formula; symmetry; system; method; remark; theoretical VBM–CBM gap [eV]; measured
Tl2In10Sn3Te19; C2; -; DFT-HSE06; -; 1.53; -
MgZnO2; Pmc21; -; DD-r2SCANH with spin-orbit coupling; -; 5.33; Mg0.5Zn0.5O (alloy): band gap = 4.5 eV (film, metastable solid solution)
Ge2Si2IBr; P3m1; -; DFT-HSE06; -; 1.26; -
PbTiO3; R-3; -; r2SCANh; -; 3.14; -
AuSiAs; R3m; -; HSE06+D3; -; 1.10; -
ordered Mg0.8Hg0.2S; I4/m; -; DFT-HSE06; -; 1.46; -
Na2SnS3; C2/m; -; DFT-HSE06; -; 2.60; -
GeSi4Se6; F-43m; -; TASK; -; 2.47; -
TeSeO4; Cc; -; DFT-HSE06; -; 4.18; -
Ge5P12Se5; P21/m; -; DFT-HSE06; -; 0.67; -
MgIn; P4/mmm; -; DFT-r2SCAN; -; 0.00; -
Pd3PtI4Br4; P21; -; an optimally tuned hybrid with spin-orbit coupling; -; 2.08; -
Sn5PoTe4; R3m; -; DFT-HSE06; -; 0.27; -
TiO2-OI; Pbca; -; DFT-HSE06; -; 3.71; band gap = 3.2 eV (brookite, approximate)
Hf2Zr2Os2PdPtSb4; C2; -; DFT-r2SCAN; -; 1.21; -
delafossite CuTaN2; R-3m; -; DFT-HSE06; -; 1.53; optical gap = 1.5 eV (powder, diffuse reflectance)
AlSeBr; R3m; -; HSE06+D3; -; 3.84; -
HoGa2; P6/mmm; -; DFT-r2SCAN; 4f levels left out; 0.00; -
K2SiS4; C2/m; -; DFT-HSE06; -; 3.46; -
K2SnSi3O9·H2O; P212121; -; G0W0 with spin-orbit coupling; -; 7.61; -
Na3CaCrRe3B8P16; R3m; -; DFT-HSE06; -; 1.18; -
Al3V8(BO3)11; R32; -; DFT-HSE06; -; 3.03; -
Ca2H2O; P-3m1; -; GW (G₀W₀@r2SCAN); -; 4.40; -
Ba2Ga2GeP2N8; Pmn21; -; DFT-HSE06; -; 3.84; -
AgTaSi2O7; P4bm; -; DFT-HSE06; -; 4.83; -
Cs2AuIn3Te6; C2/c; -; DFT-HSE06; -; 1.70; -
KBa3VAs4; P-43n; -; DFT-HSE06; -; 1.34; -
Cs3AlBi2; Immm; -; r2SCAN+rVV10; -; 0.44; -
MgHfN2; R-3m; start: r²SCAN; GW (G₀W₀@r2SCAN); -; 2.34; -
Al9O12(NO2)F2; P1; -; DFT-HSE06; -; 4.88; -
InTa3O8; Cm; -; DFT-HSE06; -; 0.71; -
TiPdSn; P-4m2; -; DFT-PBEsol; -; 0.26; -